[rVV10] rhombohedral In3GaSe2S2 [R3m]: volume per atom = 28 Å³/atom
[r²SCAN+D4] trigonal Zn6S4SeTe [P3m1]: volume per atom = 21 Å³/atom
[GGA-PBEsol] TaWAl2 [Pm]: volume per atom = 16 Å³/atom
[r2SCAN meta-GGA] cubic ordered Mg0.25Hg0.75S [P-43m]: volume per atom = 25 Å³/atom
[r2SCAN meta-GGA] LaMoO4 [C2/c]: volume per atom = 14 Å³/atom
[GGA-PBEsol] In3PAsSb [C222]: volume per atom = 29 Å³/atom
[r2SCAN meta-GGA] orthorhombic MnPt5 [Cmmm]: volume per atom = 15 Å³/atom
[r²SCAN+rVV10] Ni2GaAl [P4/mmm]: volume per atom = 12 Å³/atom
[HSE06 hybrid DFT] rhombohedral Mg2Cd3S4Se [R3m], under biaxial strain of -0.75% in the (10-10) plane: volume per atom = 25 Å³/atom
[r2SCAN meta-GGA] BaAg2SiSeS3 [Cm]: volume per atom = 24 Å³/atom
[EAM (force field)] D019 WCo3 [P63/mmc]: volume per atom = 12 Å³/atom [lab value: volume = 11.69 Å³/atom (diffraction)]
[GGA-PBEsol] SrMg3Ag2 [P6/mmm]: volume per atom = 23 Å³/atom
[r²SCAN+D3(BJ)] In4TeSe2S [Pm]: volume per atom = 31 Å³/atom
[PET-OMat-S (machine-learned potential)] tetragonal PdPt5Cu2 [I4/mmm]: volume per atom = 15 Å³/atom
[r2SCAN meta-GGA] CaY2InN [P4/mmm]: volume per atom = 23 Å³/atom
[r2SCAN meta-GGA] tetragonal ScZrP [P4/nmm]: volume per atom = 19 Å³/atom
[r2SCAN meta-GGA] orthorhombic La3Y3Zn3Al2Ga [Imm2]: volume per atom = 25 Å³/atom
[rVV10] SnSe2 [R-3m]: volume per atom = 28 Å³/atom [lab value: SnSe2 (P-3m1): volume = 25.74 Å³/atom (diffraction)]
[r2SCAN meta-GGA] tetragonal rubidium tellurate [I4/mmm]: volume per atom = 16 Å³/atom
[PET-OMat-S (machine-learned potential)] Hg4MgSe4Te [Imm2]: volume per atom = 31 Å³/atom
[HSE06 hybrid DFT] monoclinic potassium hydrosulfide [P21/m]: volume per atom = 24 Å³/atom
[r2SCAN meta-GGA] monoclinic CuAg2C3N3S3 [Cm], under biaxial strain of +2.4% in the (001) plane: volume per atom = 21 Å³/atom
[r2SCAN meta-GGA] ZnPb2HgS4 [P-42m]: volume per atom = 28 Å³/atom
[r2SCAN meta-GGA] InS [Pnnm], -2.4% biaxial strain in the (100) plane: volume per atom = 25 Å³/atom [lab value: unstrained InS (Pnnm): volume = 23.29 Å³/atom (diffraction)]